Calculated properties

A C-on-N substitution (C_N) (site 1 of 2) in Hf2ZrN2 [R3m] (site fraction 1/14) was studied in HSE06, where its ΔE_sub equals 1.3 eV. The (100) surface plane of ScCoC2 [P4/nmm] (5.0 Å thick layer) was studied in HSE06, where its calculated band-gap energy equals 0.0 eV. Sc4PTeS2 [Imma] was studied in PET-MAD-S 1.6 (machine-learned potential), where its bulk modulus equals 86 GPa. Within SOGGA, the (11-20) surface plane of YZnAsO [R-3m] (7.8 Å thick layer) is found to have a calculated band-gap energy of 1.2 eV. Measurements on bulk YZnAsO (P4/nmm) find a band gap of 1.9 eV (optical). Zr2Nb2Fe4As3P [Pm] was studied in HSE06 (remark: doubtful: it includes the strain energy of another functional's geometry), where its formation enthalpy equals -0.4 eV/atom. Within r²SCAN, La3Au3Al4Ga2 [Cm] is found to have a formation enthalpy of -0.7 eV/atom. A 2D sheet of HfTiVSe6 was studied in r²SCAN, where its cell parameter a equals 3.593 Å, its unit cell dimension b equals 18.61 Å and its distance between the outermost atomic planes equals 3.168 Å. Ge4SSe3 [Pm] was studied in r2SCAN+rVV10, where its formation enthalpy equals -0.2 eV/atom. The (010) surface plane of NaNiO2 [Pmmn] (6.8 Å thick layer) was studied in HSE06 (remark: doubtful: the run may have ended in a false, metastable or unconverged electronic or spin state), where its conduction band minimum below the vacuum level equals 4.6 eV. TiNbPdZn [P4mm] was studied in PBEsol, where its mean atomic volume equals 15 Å³/atom. A Fe-on-Co substitution (Fe_Co) (next to 8 Ga) in Co3ZnGa2 [P4/mmm] (site fraction 1/12) was studied in HSE06 (remark: doubtful: it includes the strain energy of another functional's geometry), where its ΔE_sub equals 1.2 eV. Within r2SCAN+SOC, the (010) surface plane of Y2PtSi [Amm2] (4.0 Å thick layer) is found to have an ionization potential (IP) of 2.2 eV. TaNb2Si6 [C222] was studied in OFR2, where its formation enthalpy equals -0.5 eV/atom. A (10-10) surface slab of TaCrGe (thickness: approx. 12 Å, indexing: ordered cell) was studied in r²SCAN, where its magnetization M equals 0.3 μB per atom. The (100) surface plane of marcasite-type NiSe2 (9.7 Å thick layer) was studied in PBEsol, where its DOS near EF (about ±0.2 eV) equals 0.721 states/eV per atom. Within r²SCAN, the (010) surface plane of CuZn3Ga [Cmcm] (5.7 Å thick layer) (remark: doubtful) is found to have a DOS near EF (about ±0.2 eV) of 0.256 states/eV per atom. Within PBEsol, a neutral Zn vacancy in wurtzite ZnS [P63mc] (36-atom cell) (remark: doubtful: the moment doesn't fit the electron count, so bands are partly filled on this k-mesh) is found to have a total magnetization of the cell of 0.501 Bohr magnetons and a largest single-site spin moment (m_max) of 0.061 Bohr magnetons. A Mn-on-Pt substitution (Mn_Pt) in alpha-Pt2Si (site fraction 1/16) was studied in MS-PBEl, where its DOS near EF (about ±0.4 eV) equals 0.259 states/eV per atom. Within PBEsol, the (001) surface of CoGaGe [P4/nmm] (10.9 Å film) is found to have a work function of 4.7 eV. A neutral vacancy on the Mo sublattice (V_Mo) (site 3 of 3) in TiMo3C2N2 [P3m1] (32-atom cell, chemical potentials of the pure elements) was studied in HSE06 (remark: doubtful: it includes the strain energy of another functional's geometry), where its defect formation energy equals 3.7 eV. Within HSE06, a Ga-on-Hg substitution (Ga_Hg) (next to 1 Se and 3 Te) in Hg8SeTe7 [P-42m] (doped with 6.25% gallium) is found to have a calculated energy of the lowest unoccupied state relative to the highest occupied state of 0.000 eV. Within PBEsol, the (11-20) surface plane of Nb3VGa2C2 [P3m1] (4.6 Å thick layer) is found to have a DOS near EF (about ±0.2 eV) of 0.563 states/eV per atom. A neutral Pb-on-S antisite in Ta3PbS6 [P63/mcm] (40-atom cell) was studied in HSE12s, where its DOS near EF (about ±0.4 eV) equals 0.256 states/eV per atom. Within LDA, a (101) film of Mg2Pt4Pd2B (about 9 Å thick ({111} on the underlying cubic axes), with Cd for the outermost Mg) is found to have a work function of 5.4 eV.